Calculated properties

Formula  Space group  Theory  Theoretical density [g cm⁻³]  Average nearest-neighbor distance [angstrom]  Lattice parameter a [angstrom]  c-axis lattice parameter [angstrom]  ⟨d⟩ from the Nd site to its 12 NNs [angstrom]  experimental value
hexagonal NdCuSi  P63/mmc, hexagonal  PBEsol  6.693  2.622  4.128  7.931  3.100  a = 4.21, c = 7.822 Å (diffraction)